Computed values

crystal & space group & method & remark & result & measured \\
\hline
Fe2TiCl8 & C2/m & r²SCAN+U+rVV10 shifted to the HSE06 gap & - & n(589 nm) at 45° from c 0.17; refractive index at 589 nm for light polarized along b 2.01; refractive index at 589 nm in a direction 44° from the a axis 2.10 & - \\
BaMo2F8 & Immm & r²SCAN+U & - & magnetic transition temperature (MFA) 104 K; Curie-Weiss temperature θCW -75 K; energy width of the spin-wave spectrum 21 meV; maximum spin-wave velocity 9.6 km s⁻¹ & - \\
tetragonal erbium orthophosphate & - & DFT-r2SCAN & 4f levels left out & computed derivative of the smallest direct gap with respect to ln V -8.02 eV; inverse volume compressibility 158 GPa & bulk modulus 168 GPa \\
TiCu4Au & F-43m & DFT-r2SCAN & - & wavelength of the dip in reflectivity 410 nm; R at the reflectance dip 52 % & - \\